First-principles data

hexagonal Mo1 Se4 V1 [P-6m2], pressure: 6 GPa
functional: rev-vdW-DF2
average volume per atom: 18.3 Å^3/atom

Mo1 Nb1 S3 Se1, 2D sheet, uniaxial strain ε_xx = +0.75%, x ∥ shortest lattice vector
functional: PBE
transverse in-plane strain ε_trans: -0.198 %

tetragonal ordered InP0.2As0.8 [I-4], uniaxial [100] strain of -1%
functional: GFN1-xTB (tight binding)
strain energy: 0.259 meV/atom
σ (uniaxial, tension positive): -0.313 GPa

orthorhombic In2 O4 Pb1 [Ama2]
functional: PBEsol
computed energy band gap: 2.35 eV

Ni4AuCuSn2 [R-3m], +3% biaxial strain in the (0001) plane
functional: PET-OMat-S (machine-learned potential)
strain energy: 19.61 meV/atom
mean biaxial stress (tension positive): 7.162 GPa

tapiolite FeTa2O6, spin-polarized, FM
functional: r2SCAN
largest atomic spin magnetic moment: 3.667 μ_B
measured: FeTa2O6 (P42/mnm): ordered moment 4.08 μB (for Fe)

HgZnSe2 [R-3m]
functional: PBEsol
heat of formation: -0.24 eV per atom

A15 Nb3Ga
functional: RPBE
N(E) within ~0.2 eV of E_F: 1.534 states/eV per atom

trigonal Cu6 Se5 Te1 [P3m1], -2% biaxial strain parallel to (0001)
functional: LDA
remark: doubtful: the k-mesh, or the interpolation on it, may be too coarse
N(E) within ~0.4 eV of E_F: 0.350 states/eV per atom

monoclinic Ge3 Hf3 Si5 W1 [P2], lattice fixed to that of Ti3WGe3Si5
functional: PBEsol
computed energy band gap: 0.00 eV

MgCu2-type SrAl2 [Fd-3m]
functional: PBEsol+D3(BJ)
average volume per atom: 21.9 Å^3/atom

trigonal S1 Se3 Ti1 W1 [P3m1]
functional: optB88-vdW
N(E) within ~0.2 eV of E_F: 0.346 states/eV per atom

trigonal ordered Cd0.75Zn0.25Se [P3m1]
functional: revTPSS
remark: doubtful: it includes the strain energy of another functional's geometry
heat of formation: -0.54 eV per atom

monoclinic Ge1 N4 Si1 Zr1 [Cm]
functional: PBEsol
⟨d_NN⟩ (Zr site, 6-fold coordination): 2.162 Å

orthorhombic Cd1 Te6 Zn5 [C222]
functional: HSE06@PBE
computed energy band gap: 1.32 eV

lonsdaleite Ge
functional: GFN1-xTB (tight binding)
average volume per atom: 24.3 Å^3/atom
measured: Ge (Fd-3m): volume 22.64 Å³/atom (298 K, diffraction)

tetragonal ordered Ga0.6Al0.4As0.6Sb0.4 [I-4m2], +1.5% strain along [110], no Poisson relaxation
functional: PBE
mean nearest-neighbour distance: 2.560 Å
smallest first-neighbour distance of arsenic: 2.533 Å
longest As bond length in the first coordination shell: 2.538 Å

trigonal Al1 As6 Ga1 In4 [P3m1]
functional: LDA
heat of formation: -0.24 eV per atom

alpha-GeSe
functional: LDA
average volume per atom: 21.2 Å^3/atom
measured: volume 22.91 Å³/atom (diffraction)

tetragonal Al1 Ga2 P3 [I-4m2], -1% biaxial strain parallel to (110)
functional: PBEsol
a: 3.853 Å
c-axis lattice parameter: 16.17 Å
density ρ: 3.589 g cm⁻³
mean nearest-neighbour distance: 2.350 Å
smallest first-neighbour distance of phosphorus: 2.348 Å
longest P bond length in the first coordination shell: 2.354 Å

monoclinic H1 Ta1 V1 [Cm]
functional: rSCAN
N(E) within ~0.2 eV of E_F: 0.600 states/eV per atom
average Fermi velocity: 4.580 10⁵ m/s

MgCdSn2O4 [P4mm]
functional: LDA
computed minimum direct energy gap: 1.290 eV

rhombohedral ordered SnS1.75Te0.25 [R3m], (0001) plane strained biaxially by +2%, remaining dimensions unchanged
functional: PBEsol
computed minimum direct energy gap: 0.326 eV

monoclinic Ge1 Hf1 O16 Zr6 [C2]
functional: revTPSS
remark: doubtful
directionally averaged hole effective mass (harmonic mean): 2.193 m_e

cubic Bi1 Mn1 O3 [Pm-3m]
functional: PBEsol
DOS spin polarization near E_F: -23.14 %
largest atomic spin magnetic moment: 3.328 μ_B
measured: Bi1 Mn1 O3 (monoclinic perovskite, C2): ordered moment 3.2 μB (for Mn, 20 K, neutron powder diffraction)

S1 Se1 Ti1, 2D sheet, in-plane ε_xx = ε_yy = +2%
functional: LDA
N(E) within ~0.2 eV of E_F: 0.235 states/eV per atom
strain energy: 5.706 meV/atom
average in-plane stress σ_2D (+ tensile, − compressive): 1.505 N/m

Cu2NiAg [F-43m]
functional: PET-OMat-S (machine-learned potential)
remark: without LO-TO splitting
highest optical phonon frequency at Γ: 221 1/cm

Sc4In2GaAlN8 [Cm]
functional: LDA
remark: doubtful
electron effective mass m*: 0.41 m_e

AlB2-type WB2
functional: BLYP
minimum optical phonon frequency ω_min at the Γ point (imaginary modes negative): 122.8 1/cm

Cs4Ti2S5 [Cm]
functional: PBEsol
remark: doubtful
computed minimum direct energy gap: 0.569 eV

SnAs2CSe5 [P3m1]
functional: LDA
remark: doubtful: it includes the strain energy of another functional's geometry
heat of formation: 0.39 eV per atom

PbHgSe2 [P3m1]
functional: LDA
heat of formation: -0.19 eV per atom